Simulation summary

| Formula | Symmetry | System | measured | Method | Result |
|---|---|---|---|---|---|
| Tl<sub>3</sub>SeO<sub>3</sub>F<sub>3</sub> | No. 146 | on the lattice of Tl3TeO3F3 | - | revPBE0 | computed direct band gap 4.117 eV; median photon energy of the optical transitions 9.130 eV |
| BiSbSe<sub>4</sub> | No. 2 | - | - | PBE0 | computed direct band gap 1.882 eV |
| Si<sub>2</sub>H<sub>4</sub>O<sub>2</sub>SSe | No. 7 | at 1 GPa | - | DD-RSH-CAM | computed direct band gap 5.745 eV |
| chalcopyrite SnZnAs<sub>2</sub> | - | -0.75% biaxial strain in the (001) plane | unstrained SnZnAs2 (I-42d): band gap 0.7 eV (polycrystal, thermal gap from Arrhenius slope of high-temperature conductivity) | HSE | computed direct band gap 0.715 eV; E<sub>strained</sub> − E<sub>unstrained</sub> 0.927 meV per atom; half-trace of the in-plane stress tensor (compression negative) -0.743 GPa |